DFT results

- ZrTiVN3 (P3m1), -2% biaxial strain in the (11-20) plane: PBEsol volume 9.6 A^3/atom
- defect chalcopyrite zinc aluminum selenide: LDA volume 22.9 A^3/atom [experiment: volume = 23.58 Å³/atom (diffraction)]
- ordered Sn0.5Si2.5Ge2C (Cm), uniaxial strain ∥ [100]: +1.6%: PET-MAD-S 1.6 (machine-learned potential) volume 18.2 A^3/atom
- ordered Al0.25Ga0.75P (R3m): GFN1-xTB (tight binding) volume 22.2 A^3/atom
- MgNb2O6 (Cmmm): SevenNet-0 (machine-learned potential) volume 11.9 A^3/atom [experiment: MgNb2O6 (Pbcn): volume = 11.31 Å³/atom (diffraction)]
- cubic perovskite RbZnF3 (Pm-3m): PBEsol volume 13.8 A^3/atom [experiment: RbZnF3 (P63/mmc): volume = 14.50 Å³/atom (diffraction)]
- NdCo9Si4 (I4/mcm): PBE volume 12.2 A^3/atom
- LuAlO3 (R32): PBE volume 11.3 A^3/atom